formula  symmetry  system  experiment  method  remark  result
ordered Hf0.75Zr0.25  Pmm2, orthorhombic  -  -  DFT-PBEsol  -  electronic DOS in a window of about ±0.2 eV centered on the Fermi energy 0.826 states/eV per atom; average vF 3.274 10⁵ m/s
TiTaW2Co12  Amm2, orthorhombic  +0.75% biaxial strain in the (001) plane  -  EAM (force field)  -  cell volume per atom 13 A^3/atom
In2SeS  R3m  +1.5% biaxial strain in the (0001) plane, other dimensions held  -  PET-OMAD-S+D3(BJ) (machine-learned potential)  -  lowest zone-center optical phonon frequency (negative if imaginary) 39.72 cm^-1
ordered Ge0.25Si0.75  Pmn21, orthorhombic  -1.5% biaxial strain in the (010) plane  Ge0.25Si0.75 (diamond-type random alloy, Fd-3m): highest zone-centre phonon = 502 cm⁻¹ (film, 300 K, Raman scattering)  Tersoff (force field)  without LO-TO splitting  highest optical phonon frequency at Γ 541 cm^-1
Ga2S2Se  Imm2, orthorhombic  -  -  DFT-PBEsol  -  lowest zone-center optical phonon frequency (negative if imaginary) 41.61 cm^-1
ZrS3  P21/m, monoclinic  -  highest zone-centre phonon = 527 cm⁻¹ (298 K, Ag mode, Raman)  MACE-MPA-0+D3(BJ) (machine-learned potential)  without LO-TO splitting  highest optical phonon frequency at Γ 491 cm^-1
Zr4CoNi3Si4  Pm, monoclinic  -  -  DFT-PBE  -  electronic DOS in a window of about ±0.4 eV centered on the Fermi energy 0.583 states/eV per atom
YSc4N5  Immm  -1% biaxial strain in the (100) plane  -  PET-MAD-S 1.6 (machine-learned potential)  -  E_strain 3.293 meV atom⁻¹; direction-averaged in-plane stress σip (positive for tension) -4.499 GPa
Li2PdO2  Immm, orthorhombic  on the lattice of Li2CuO2  -  PET-OMat-S (machine-learned potential)  -  lowest zone-center optical phonon frequency (negative if imaginary) 228.5 cm^-1
LaF3  P-3m1  at 12 GPa  -  PET-OMat-S+D3(BJ) (machine-learned potential)  without LO-TO splitting  highest optical phonon frequency at Γ 474 cm^-1
BaSrTi2O6  Fm-3m, cubic  +2.25% shear strain between [001] and [110]  BaSrTi2O6 (alloy, Pm-3m): smallest direct gap = 3.96 eV (film, optical transmittance)  HSE03  -  computed min. direct gap 2.840 eV
GaAlO3  Cm  -  -  MACE-MPA-0+D3(BJ) (machine-learned potential)  -  E_f -2.6 eV/atom
YHF2  P4/mmm  -  -  DFT-r2SCAN  -  effective mass of electrons 1.89 m_0
Co2Ni2Al3  R-3m  -  -  PW91  -  electronic DOS in a window of about ±0.2 eV centered on the Fermi energy 1.068 states/eV per atom; spin polarization near EF -46.22 %; largest on-site spin moment 1.236 Bohr magnetons
PtNi2  P2/m, monoclinic  +0.5% biaxial strain in the (001) plane  -  PET-OMat-S (machine-learned potential)  -  cell volume per atom 13 A^3/atom
VSnS4  P3m1, trigonal  -2.25% biaxial strain in the (0001) plane, other dimensions held  -  DFT-HSE06  -  net magnetization 0.2 μB/atom